[r²SCAN] HfZr2TiN4 [P4/mmm], neutral Hf-on-Ti antisite, 32-atom cell: D(E) averaged from about 0.4 eV below to about 0.4 eV above EF = 0.336 states/eV per atom
[r²SCAN] Ta6NbSbN8O8 [No. 1]: average distance between Sb and its 6 nearest neighbours = 2.036 Å
[GGA-PBEsol] IrPdGe [P4/nmm], Zn substituting for Pd, 1 in 8: lattice constant a = 3.895 Å, c lattice constant = 6.112 Å, mean nearest-neighbor distance dNN of the dopant site = 2.419 Å, per-atom volume change ΔV/V0 = 0.628 %
[HSE] TaVO5 [No. 11], atomically thin sheet, 1-layer: calculated minimum direct band gap = 3.738 eV
[GGA-PBEsol] Mo3TlTe3 [No. 176], (0001) facet, 6.8 Å thin film: surface energy γ = 0.89 J/m²
[HSE03] 3R-MoSSe [No. 160], atomically thin sheet, number of layers: 2 (remark: doubtful): E_vac − E_VBM = 4.79 eV
[GGA-PBE] alpha-Ga2O3, (0001) facet, 6.7 Å thin film: electron affinity = 3.95 eV [measured: Ga2O3 (β): electron affinity 4 eV (bulk)]
[GGA-PBE] tetragonal SrZrO3 [I4/mcm]: atomic volume = 14.2 Å³/atom [measured: SrZrO3 (Pnma): volume 13.79 Å³/atom (diffraction)]